Calculated properties

When ordered In0.5Ga0.5Se in #160 (under biaxial strain of -2.4% in the (0001) plane) is calculated with PBEsol+D3(BJ), the volume is 24.2 Å³/atom.

We ran r2SCAN+D4 on Al4Sr in #139 (under biaxial strain of -1.5% in the (110) plane) and found that its density of states within about 0.2 eV of the Fermi level is 0.232 states/eV per atom.

When ordered In0.5Al0.5P in #115 (-0.5% uniaxial strain parallel to [110]) is calculated with PET-OMAD-S+D3(BJ) (machine-learned potential) (remark: without LO-TO splitting), the highest zone-center phonon is 427 cm-1.

We ran HSEsol on AlGa2Sb3 in #156 (under biaxial strain of -1% in the (10-10) plane) and found that its calculated band gap is 0.74 eV.

When AlCrO2Cl2 in #25 is calculated with rev-vdW-DF2 (remark: doubtful), the electron effective mass is 1.88 m_e.

When Hf5CN4 in #166 (+0.75% uniaxial strain parallel to [1-100]) is calculated with DFT (PBE), the mean transverse strain is -0.200 %.

We ran PET-MAD-S 1.6 (machine-learned potential) on a free-standing 2D crystal of TaHfSSe3 (isotropic in-plane strain of -1.6%) and found that its energy relative to the unstrained cell is 5.612 meV/atom and its mean in-plane stress, positive in tension is -1.502 N/m.

We ran PET-OMAD-S (machine-learned potential) on NaLiS2 in P63/mmc (remark: without LO-TO splitting) and found that its highest zone-center phonon is 468 cm-1.

We ran DFT (PBE) on α-V2Zn3O8 (under biaxial strain of +1.6% in the (100) plane) and found that its energy relative to the unstrained cell is 3.361 meV/atom and its mean in-plane stress, positive in tension is 3.114 GPa.

When 3R-MoS2 in #160 is calculated with PBE+D3(BJ), the electron effective mass is 0.62 m_e. Experimentally, MoS2 (P63/mmc) has an electron mass of 0.85 m_e (approximate, electron-doped surface layer, density of order 1e13 cm-2, ARPES).

When ordered W0.5Mo0.5S1.75Se0.25 in #6 (-3% uniaxial strain parallel to [010]) is calculated with WC (remark: doubtful), the electron effective mass is 0.57 m_e.

When ordered CdSe0.5Te0.5 in #115 is calculated with DFT (PBEsol), the formation energy is -0.45 eV/atom.

When a free-standing 2D crystal of ordered Mo0.5W0.5Te2 (isotropic in-plane strain of -1.5%) is calculated with DFT (LDA), the energy relative to the unstrained cell is 6.081 meV/atom and the mean in-plane stress, positive in tension is -1.864 N/m.

When a free-standing 2D crystal of GeSb2S4 is calculated with vdW-DF-cx (remark: doubtful), the electron affinity is 4.99 eV.

When BCT-ZnO (under biaxial strain of +2% in the (001) plane) is calculated with DFT (r2SCAN) (remark: without LO-TO splitting), the highest zone-center phonon is 589 cm-1. Measurements on ZnO (P63mc) find a highest zone-centre phonon of 552 cm⁻¹ (the silent B1 mode, at 10 K, by inelastic neutron scattering, on a single crystal).

When A15 Mo3Si in #223 (strained +3% in shear between [110] and [001]) is calculated with PET-OMAD-S (machine-learned potential), the energy relative to the unstrained cell is 4.639 meV/atom and the shear stress is 3.458 GPa.